First-principles data

1. CrZrCN (R3m): PBEsol+DMFT (remark: not the ground state) maximum long-time d-shell magnetic moment in the paramagnetic phase 2.603 μB, maximum instantaneous local moment of a d shell 2.959 μB
2. AsPSr2Zn(100) surface (Cmc2_1), 8.4 Å film: HISS (remark: doubtful: it includes the strain energy of another functional's geometry) surface formation energy 0.93 J m-2
3. GaInN3Sc (C2/m), substitutional Sn impurity at the Ga site (site 1 of 2), 1 in 4: r²SCAN+D3(BJ)-ATM substitutional energy 2.01 eV
4. AgAuPdSn4 (P2/m): r²SCAN theoretical density 9.152 g/cc, average nearest-neighbour interatomic distance 2.771 Å, unit-cell parameter a 7.705 Å, lattice parameter b 4.421 Å, unit-cell edge length c 9.772 Å, lattice angle β of the conventional cell 105.0 °
5. As2BiPd7 (Fmmm), neutral Pd vacancy (10-fold site), 30-atom cell, from the pure elements: r²SCAN defect formation enthalpy ΔH_f 0.77 eV
6. Al4As4InSb (R3m), neutral In self-interstitial, 40-atom cell: HSE theoretical max. energy gap near E_F 0.539 eV, theoretical HOMO-LUMO gap 0.000 eV
7. gadolinium phosphide (GdP), slab cut parallel to the (001) plane, about 8 Å thick, with La for the outermost Gd: r²SCAN magnetic moment per atom 1.16 μB per atom
8. PbS2Sn (P2_1/c), two-dimensional (2D) nanosheet, 2 layers: rVV10 theoretical energy band gap 1.33 eV; vs measured: bulk PbS2Sn (Pnma): optical gap 1.05 eV
9. Cl12Sc7 (R-3), substitutional Zr impurity at the Sc site (6-fold site), 1 in 14: SCAN (remark: doubtful: it includes the strain energy of another functional's geometry) substitutional energy 1.38 eV
10. Co2Mo3N (P4_132): GGA-PBEsol density of states N(E) averaged over approximately E_F ± 0.4 eV 0.967 states/eV per atom, spin polarisation of the electronic states near the Fermi level -30.43 %, highest spin magnetic moment among all atomic sites 0.929 μB
11. Li2TlBiCl6 (R-3), neutral Tl interstitial, 30-atom cell, from the pure elements: r²SCAN defect formation enthalpy ΔH_f 0.71 eV
12. SrCuNiF6 (C2), (100) surface, 8.1 Å film: GGA-PBEsol surface formation energy 0.46 J m-2
13. C3HfN3Nb5 (P3m1), substitutional Pb impurity at the Hf site, 1 in 4: r²SCAN+SOC (remark: doubtful: it includes the strain energy of another functional's geometry) substitutional energy 8.27 eV
14. Cu4GaTe5 (R3m): HSE theoretical energy band gap 0.00 eV
15. orthorhombic silver gallium selenide: HSE cell volume per atom 25.2 Å³/atom; vs measured: AgGaSe2 (I-42d): volume 24.42 Å³/atom (diffraction)
16. CuGaTe2 (P3m1): PET-OMat-S (machine-learned potential) C44 15.99 GPa, VRH Poisson's ratio 0.321, isotropic aggregate V_P 3.482 km/s, polycrystalline shear wave velocity 1.790 km/s, Θ_D (elastic) 195.5 K; vs measured: CuGaTe2 (I-42d): longitudinal speed of sound 3.98 km/s (roughly, by ultrasonic pulses), transverse speed of sound 2.072 km/s, Debye temperature 226.2 K (extrapolated to 0 K)
17. S4SnV (Imma): r²SCAN cell volume per atom 21.3 Å³/atom
18. SbSc2Te (R-3m), neutral Sb vacancy, 28-atom cell, from the pure elements: r²SCAN+D3(BJ)-ATM defect formation enthalpy ΔH_f 3.75 eV
19. Hf2Pt9Ga (P4/mmm), neutral Ga-on-Pt antisite (site 3 of 4), 24-atom cell: GGA-PBEsol density of states N(E) averaged over approximately E_F ± 0.4 eV 0.315 states/eV per atom
20. Al2Ga2MgO8Zn (Imm2), neutral H interstitial defect, 28-atom cell: GW (G₀W₀@r²SCAN) theoretical max. energy gap near E_F 3.257 eV, theoretical HOMO-LUMO gap 3.257 eV
21. Ta2VC2, (11-20) film, about 9 Å thick (on the ordered crystal's own axes): SCAN+rVV10 density of states N(E) averaged over approximately E_F ± 0.2 eV 0.579 states/eV per atom
22. Ce4Te3SeF4 (I4mm): GGA-PBEsol cell volume per atom 21.1 Å³/atom
23. langasite-type Fe3O14SbSi2Sr3, substitutional Ni impurity at the Fe site, 1 in 6: HSE (remark: not the ground state) substitutional energy 2.16 eV
24. Pd4Pt4Zn(110) surface (I4/mmm), 5.8 Å film: LDA E_vac − E_F 5.48 eV